ZnCdAl (P4mm); DFT-PBE; density of states within about 0.2 eV of the Fermi level 0.296 states/eV per atom
Al5InN6 (#156), at 10 GPa; HSE06@PBE; calculated band gap 2.7 eV
Ba2ZrTiO6 (Fm-3m), at 5 GPa; PET-OMAD-S+D3(BJ) (machine-learned potential); volume 13 Å³/atom
scotlandite (O3PbS), +1% uniaxial strain parallel to [001]; DFT-PBEsol; energy relative to the unstrained cell 0.203 meV/atom; uniaxial stress, positive in tension 0.572 GPa
MgS (#225), fixed MgSe cell; DFT-PBE; Poisson's ratio (Hill average) 0.186; longitudinal speed of sound in a polycrystal 5.802 km/s; transverse speed of sound in a polycrystal 3.603 km/s; elastic Debye temperature 429.4 K
ordered CdScIn0.5Ga0.5O4 (#12), -1% (010) biaxial strain; SCAN; calculated band gap 2.2 eV
BaO6PbZr2 (#8); HSE06@PBE; calculated smallest direct gap 5.128 eV
spinel-type AlFe2O4, +0.75% (111) biaxial strain; DFT-PBEsol; volume 10 Å³/atom
Ge2Hf5Si6W3 (#25), -2.4% uniaxial strain parallel to [010]; DFT-PBEsol; lattice constant a 3.257 Å; lattice constant b 7.910 Å; lattice constant c 10.25 Å; density 11.05 g/cm³; mean distance to the nearest neighbour 2.616 Å; shortest distance from Ge to its first shell of neighbours 2.580 Å
HgZnSSe (R3m); Stillinger-Weber (force field); lowest optical phonon at the zone centre (negative if imaginary) 22.18 cm⁻¹
BaGa8Sc (#12); DFT-PBEsol (remark: doubtful); density of states within about 0.2 eV of the Fermi level 0.385 states/eV per atom
BrClCr (#129); TPSS; magnetic moment 1.3 μB/atom
ordered Zr1.5Ti1.5Hg (#155), ε_biax = +2% in the (10-10) plane, all other strains zero; DFT (LDA); density of states within about 0.2 eV of the Fermi level 0.768 states/eV per atom; energy relative to the unstrained cell 12.89 meV/atom; mean in-plane stress, positive in tension 5.502 GPa
CCrN2Ti2 (#164), -2.25% (11-20) biaxial strain; DFT-PBEsol; lattice constant a 2.949 Å; lattice constant c 6.973 Å; density 5.832 g/cm³; mean distance to the nearest neighbour 2.037 Å; shortest distance from N to its first shell of neighbours 2.006 Å; longest distance from N to its first shell of neighbours 2.103 Å
HfSi6TaTi (#3); SCAN; density of states within about 0.2 eV of the Fermi level 0.264 states/eV per atom
rutile SnO2 (P42/mnm), +3.6% shear strain between [001] and [100]; DFT-PBEsol; energy relative to the unstrained cell 4.398 meV/atom; shear stress 3.196 GPa
CaCu5-type LaCo5 (P6/mmm); LAK; density of states within about 0.2 eV of the Fermi level 1.165 states/eV per atom; spin polarisation near the Fermi level -64.77 %; largest spin moment on one atom 1.972 μB [lab value: ordered moment = 1.6 μB (for Co, 293 K, time-of-flight neutron powder diffraction)]
ordered Ta1.5Nb1.5CAs2 (#164); MACE-MPA-0 (machine-learned potential); bulk modulus 176 GPa
CO6Si2 (#5); DFT (LDA) (remark: doubtful: it includes the strain energy of another functional's geometry); formation energy -2.5 eV/atom
TiPt2Se6 (P-3m1), -2.4% biaxial strain in the (0001) plane; PBE+D3(BJ); density of states within about 0.2 eV of the Fermi level 0.257 states/eV per atom; energy relative to the unstrained cell 12.54 meV/atom; mean in-plane stress, positive in tension -4.047 GPa
CoNiB (Ima2); DFT-PBE (remark: doubtful: it includes the strain energy of another functional's geometry); formation energy -0.2 eV/atom
BInNP (#156); rev-vdW-DF2; volume 14 Å³/atom
ordered Zr0.5Ti0.5O2 (#65); optB88-vdW; volume 12 Å³/atom
AsIn3P2 (#119), +0.8% (100) biaxial strain; PET-OMat-S (machine-learned potential); energy relative to the unstrained cell 1.229 meV/atom; mean in-plane stress, positive in tension 0.882 GPa